hybrid DFT (HSE06) predicts that Ag2HgS4Si in Pmn21, #31 (biaxial ε_∥ = -3%, (001) plane) has a calculated E_g^dir of 1.715 eV, a median optical transition energy of 6.803 eV, an E_strained − E_unstrained of 12.22 meV atom⁻¹ and an average in-plane stress (tensile positive) of -2.702 GPa. WC predicts that CaMgSi2Zn in I-4m2, #119 (constrained to the CaAgZnSi2 lattice) has an electronic DOS in a window of about ±0.2 eV centered on the Fermi energy of 0.306 states/eV per atom. In the lab, MgTe2 (Pa-3) shows a volume of 28.89 Å³/atom (diffraction). WC gives MgTe2 in R-3m, #166 a volume of 32.3 Å³/atom. PBEsol+D3 predicts that AlLaSe3 in R-3c, #167 has a conduction-band effective mass of 0.70 m_e. GW (G0W0@r2SCAN) gives ordered In0.5Al0.5As in P3m1, #156 (under biaxial strain of -3% in the (11-20) plane, other dimensions fixed) a calculated E_g^dir of 1.922 eV. r2SCAN+rVV10 predicts that AlCuOSe in P4/nmm, #129 has an E_form of -1.28 eV per atom. DFT (r2SCAN) gives BaGa5Ru2 in Immm, #71 (under biaxial strain of +1% in the (001) plane, other dimensions fixed) a calculated E_g of 0.00 eV. DFT (LDA) gives NpN in P63mc a volume of 17.2 Å³/atom. DFT (r2SCAN) gives AgB2CuSe4 in I-4, #82 (biaxial ε_∥ = +1%, (001) plane) a volume of 18.2 Å³/atom. PET-OMAD-S (machine-learned potential) predicts that MgO6W2 in P-31m, #162 has a volume of 11.2 Å³/atom. hybrid DFT (HSE06) gives MgZnSe2 in Pmn21 a calculated E_g of 2.92 eV. PET-OMAD-S (machine-learned potential) predicts that Pb2S3Sn in Pmmn, #59 has a volume of 25.1 Å³/atom. r2SCAN+rVV10 predicts that a 2D sheet of Cs2O has an ionization energy of 1.80 eV. PET-OMAD-S (machine-learned potential) gives Se4Ta5 in I4/m, #87 (remark: without LO-TO splitting) a top zone-centre optical mode of 237 cm⁻¹. DFT (r2SCAN) gives AgAl2S4 in P-42m a K_0 of 46 GPa. MACE-MPA-0 (machine-learned potential) gives Co2Fe3Mn in P-3m1, #164 (remark: without LO-TO splitting) a top zone-centre optical mode of 255 cm⁻¹. DFT-PBEsol gives CaINSr in R-3m, #166 a K_0 of 51 GPa. DFT (r2SCAN) gives Al2Ir3Sr in P6/mmm, #191 (remark: doubtful) an electronic DOS in a window of about ±0.2 eV centered on the Fermi energy of 0.451 states/eV per atom. hybrid DFT (HSE06) gives Cu2Ni in P-3m1, #164 (remark: doubtful: it includes the strain energy of another functional's geometry) an E_form of 0.09 eV per atom. As measured, O3PbZr (Pbam) has a volume of 14.25 Å³/atom (300 K, diffraction). hybrid DFT (HSE06) predicts that O3PbZr in P21/m, #11 has a volume of 13.9 Å³/atom. PBEsol+DMFT gives CoGe2MnY in I-4m2, #119 a maximum long-time d-shell magnetic moment in the paramagnetic phase of 2.326 μ_B and a highest instantaneous on-site magnetic moment of the d electrons of 2.814 μ_B. r2SCAN+rVV10 gives Ca2O6SnZr in Pmm2, #25 (constrained to the Pb2ZrSnO6 lattice) a conduction-band effective mass of 0.42 m_e. LDA+U predicts that Cl6NO2V in Cmmm, #65 has a calculated E_g of 0.36 eV. DFT (r2SCAN) gives ordered ZnSiP1.5As0.5 in C2, #5 a reciprocal of the direction-averaged inverse hole effective mass of 0.265 m_e. DFT-PBEsol predicts that Cu4Fe3 in R3, #146 (biaxial ε_∥ = +1.5%, (10-10) plane) has a volume of 11.4 Å³/atom. PET-OMat-S (machine-learned potential) predicts that IrSn8 in P-62m, #189 has an E_form of -0.07 eV per atom. hybrid DFT (HSE06) predicts that Mg3N4PbSr in Cm, #8 (under uniaxial strain of -3% in the [001] direction) has a calculated E_g^dir of 1.345 eV. DFT (r2SCAN) gives CuO4Sn3 in I4mm, #107 (remark: not the ground state) an electronic DOS in a window of about ±0.2 eV centered on the Fermi energy of 0.198 states/eV per atom, a DOS spin polarization near E_F of -35.79 % and a maximum spin magnetic moment on a single atom of 0.630 μ_B. DFT-PBEsol gives PuNTe in P4/nmm (+2% biaxial strain in the (001) plane) a magnetic moment of 1.16 Bohr magnetons per atom. OFR2 predicts that Co6IrMo in P4/mmm, #123 has an E_form of 0.06 eV per atom. PET-OMat-S+D3(BJ) (machine-learned potential) predicts that BaFeO6Se in P312, #149 has a K_0 of 95 GPa. optB86b-vdW predicts that ZrHfCu in P4/mmm has an electronic DOS in a window of about ±0.2 eV centered on the Fermi energy of 0.568 states/eV per atom.